DFT results

TlPbI2Br (P4/mmm), at 6 GPa; r2SCAN meta-GGA; calculated direct gap Eg,dir 0.453 eV
C (Fd-3m), +1.5% uniaxial strain along [001]; DFT (PBE); strain-induced change in total energy 3.967 meV atom⁻¹; applied uniaxial stress (σ > 0 for tension) 15.19 GPa
ordered ZnSe0.25Te0.75 (P3m1); SCAN (remark: doubtful: the cell isn't fully relaxed); ΔEf -0.53 eV per atom
ordered InSe0.5S0.5 (Pmn21), +0.8% biaxial strain in the (001) plane; r2SCAN meta-GGA; longest Se–X distance (X = first-shell neighbor) 2.673 Å; strain component in the direction normal to (001) -0.248 %
Zn2InScO5 (P63/mmc), on the lattice of Zn2InGaO5; DFT (PBEsol); hole eff. mass (directional harmonic avg.) 1.343 m_e
cesium-I; PBE+D4; mean atomic volume 111.5 Å^3/atom; vs experiment: volume 111.66 Å³/atom (78 K, diffraction)
ReSSe (P63mc); PBE+D3(BJ); elastic tensor component C33 67.82 GPa; elastic tensor component C44 21.32 GPa
NiIn3 (P63/mmc); PET-OMat-S (machine-learned potential) (remark: doubtful: it relaxed to a cell whose proportions differ from the given one's by over 8%); relative energy vs. the Immm polymorph 130.1 meV atom⁻¹
Ti4In2BO (P-3m1); r2SCAN meta-GGA; ΔEf -0.96 eV per atom
2H-zinc selenide; PBE+D3(BJ); GH 25.14 GPa; polycrystalline Young's modulus (Hill) 66.58 GPa; elastic tensor component C11 95.72 GPa; elastic tensor component C12 50.48 GPa; elastic tensor component C13 39.95 GPa; vs experiment: ZnSe (F-43m): shear modulus 29 GPa (polycrystal, 298 K), Young's modulus 70.3 GPa (polycrystal, CVD)
La2PdPtSi4 (Amm2); MACE-MPA-0 (machine-learned potential); lowest zone-centre optic mode frequency (negative when imaginary) 40.37 cm⁻¹
cuprous oxide (Fm-3m); DFT (PBE); density of states within about 0.2 eV of the Fermi energy 0.920 states/eV per atom; mean Fermi velocity ⟨vF⟩ 1.213 10⁵ m/s
manganese metagermanate ilmenite; mBJ; maximum site-projected spin moment 4.525 μB; vs experiment: ordered moment 4.6 μB (for Mn, 4.2 K, time-of-flight neutron powder diffraction)
AuAg3 (Cmmm), +1.2% shear strain between [010] and [100]; DFT-LDA; density of states within about 0.2 eV of the Fermi energy 0.276 states/eV per atom; strain-induced change in total energy 0.363 meV atom⁻¹; shearing stress (τ) 0.569 GPa
GaAlO3 (R3m); MACE-MPA-0 (machine-learned potential); mean atomic volume 10.0 Å^3/atom
LaNiZn2 (Cmmm), +3.6% uniaxial strain along [010]; DFT (PBEsol); density of states within about 0.2 eV of the Fermi energy 0.613 states/eV per atom; applied uniaxial stress (σ > 0 for tension) 2.461 GPa
SnSeTe (P3m1), on the lattice of PtSeTe; r2SCAN+rVV10; calculated Eg 0.00 eV
Ga6Te2Se3S (Cm); PBE+D3(BJ); average electron effective mass 0.14 m_e
fluorite PrO2 (Fm-3m), at 4 GPa; DFT (PBEsol) (remark: without LO-TO splitting); ω_max(Γ) 449 cm⁻¹
ZrSn3S3Se5 (P3m1); HSE03; calculated Eg 0.97 eV
GaAl4P5 (R3m); DFT (PBEsol); static dielectric constant 10.9
SnSSe (P3m1), -1.2% uniaxial strain along [1-100]; PBE0@PBE; calculated direct gap Eg,dir 2.290 eV
ordered AlTe0.5Se0.5 (P-6m2); r2SCAN+D3(BJ); crystal density 3.861 g/cc; average distance from each atom to its closest neighbor 2.543 Å; unit-cell edge length a 3.911 Å; lattice parameter c 33.83 Å; avg. NN distance at the Al site (4 neighbors) 2.560 Å
SnCSi2Te8 (P3m1); revPBE+D3(BJ) (remark: doubtful: it includes the strain energy of another functional's geometry); ΔEf 0.83 eV per atom
Ca2TiSiO6 (P4/mmm), +1% uniaxial strain along [110], other dimensions held; LAK (remark: doubtful); average electron effective mass 0.64 m_e
Ti2VCN2 (P-3m1); DFT (PBE) (remark: doubtful); mean atomic volume 9.5 Å^3/atom
ordered AlAs0.5Sb0.5 (P4/mmm), on the lattice of Al2PSb; WC; density of states within about 0.2 eV of the Fermi energy 0.493 states/eV per atom; mean Fermi velocity ⟨vF⟩ 6.464 10⁵ m/s
γ-titanium aluminide (P4/mmm), on the lattice of TiGa; r2SCAN meta-GGA (remark: without LO-TO splitting); ω_max(Γ) 345 cm⁻¹
LiVO2 (I41/amd); DFT (PBE); unit-cell edge length a 5.810 Å; lattice parameter c 8.349 Å; crystal density 4.237 g/cc; average distance from each atom to its closest neighbor 2.036 Å; minimum distance from V to its nearest neighbors 2.017 Å; longest V–X distance (X = first-shell neighbor) 2.054 Å; vs experiment: LiVO2 (R-3m): density 4.4 g/cm³
Nb2W3 (C2/m); DFT (PBEsol); density of states within about 0.2 eV of the Fermi energy 0.495 states/eV per atom
AgAl2Au (Cmmm); DFT-LDA; calculated Eg 0.00 eV
In5AlP4As2 (Cm); DFT (PBEsol); avg. NN distance at the In site (4 neighbors) 2.569 Å